[r2SCAN+D4] C₂H₃N (P2₁/c), at 1.5 GPa: volume = 8.9 Å³ per atom; vs experimental value: C2H3N (P21/c) at ambient pressure: volume = 9.72 Å³/atom (293 K, diffraction)